{"compound": "Cu5NiSn2", "space_group": "Pmm2", "system": "+1.2% uniaxial strain along [001]", "method": "PBEsol", "computed VBM–CBM gap [eV]": 0.00}
{"compound": "ordered Cd0.25Zn0.75S0.75Se0.25", "space_group": "P3m1, trigonal", "system": "+4.5% equibiaxial strain in (0001)", "method": "PBE0@PBE", "computed VBM–CBM gap [eV]": 3.07}
{"compound": "Na2LiClBr2", "space_group": "P3m1, trigonal", "method": "PBEsol", "computed VBM–CBM gap [eV]": 4.13}
{"compound": "MoSeO4", "space_group": "P2/m, monoclinic", "system": "at a pressure of 2.5 GPa", "method": "LDA", "computed VBM–CBM gap [eV]": 0.00}
{"compound": "ordered Cd0.4Zn0.6S0.8Se0.2", "space_group": "R3m, rhombohedral", "system": "at a pressure of 0.5 GPa", "method": "HSE06", "computed VBM–CBM gap [eV]": 2.37}
{"compound": "InAl5N6", "space_group": "Cm, monoclinic", "system": "-1.2% equibiaxial strain in (100)", "method": "PBEsol", "computed VBM–CBM gap [eV]": 2.60}
{"compound": "ordered In0.25Ga0.75Se0.5S0.5", "space_group": "P3m1, trigonal", "system": "uniaxial [11-20] strain of +2%", "method": "LDA", "computed VBM–CBM gap [eV]": 0.47}
{"compound": "Y2O3", "space_group": "R-3c, rhombohedral", "system": "-2.4% equibiaxial strain in (11-20)", "method": "PBE", "computed VBM–CBM gap [eV]": 4.38, "observed": "unstrained Y2O3 (Ia-3): band gap 5.5 eV"}
{"compound": "SiBiI", "space_group": "P3m1, trigonal", "method": "HSE06", "computed VBM–CBM gap [eV]": 0.00}
{"compound": "InS", "space_group": "P-6m2, hexagonal", "method": "B3PW91", "computed VBM–CBM gap [eV]": 1.88, "observed": "InS (Pnnm): band gap 1.9 eV (single crystal, 300 K, optical measurements)"}
{"compound": "PbSi2N4", "space_group": "Imma", "method": "PBE0", "computed VBM–CBM gap [eV]": 1.98}
{"compound": "BeCo2O3", "space_group": "Imm2, orthorhombic", "system": "-3% equibiaxial strain in (001)", "method": "PBE", "remark": "doubtful", "computed VBM–CBM gap [eV]": 0.18}
{"compound": "FeCo3", "space_group": "Cmmm", "system": "+0.75% uniaxial strain along [001]", "method": "BLYP", "computed VBM–CBM gap [eV]": 0.00}
{"compound": "KSc2AgS4", "space_group": "P2/m, monoclinic", "system": "lattice parameters set to KSc2AgSe4 values", "method": "LAK", "computed VBM–CBM gap [eV]": 2.22}
{"compound": "layered perovskite Sr2TiO4", "method": "r2SCAN", "computed VBM–CBM gap [eV]": 2.43, "observed": "band gap 3.5 eV (powder, UV-Vis against BaSO4)"}
{"compound": "YGaAl2O6", "space_group": "Cm, monoclinic", "method": "HSE06@PBE", "computed VBM–CBM gap [eV]": 5.03}